According to SevenNet-l3i5 (machine-learned potential), ordered CdSiP0.5Sb0.5As [C2, #5] has an atomic volume of 25.4 Å³/atom.

At the rev-vdW-DF2 level, PdLaGeP [P4/nmm, #129] shows an atomic volume of 21.2 Å³/atom.

In the lab, Ti (P63/mmc) shows a volume of 17.64 Å³/atom (diffraction). According to optB88-vdW, Ti [P6/mmm] has an atomic volume of 16.8 Å³/atom.

According to PBE0, SnCu2MgTe4 [I-42m, #121] has an atomic volume of 30.2 Å³/atom.

At the rev-vdW-DF2 level, BiSeCl [R3m, #160] shows an atomic volume of 30.2 Å³/atom.

At the SCAN+rVV10 level, ordered SrAg3Al1.5Ga0.5 [P-6m2, #187] shows an atomic volume of 20.1 Å³/atom.

According to SCAN+rVV10, V2Se [P4/nmm, #129] has an atomic volume of 15.7 Å³/atom.

According to GGA-PBEsol, LaIn2AuO6 [P-1] has an atomic volume of 13.7 Å³/atom.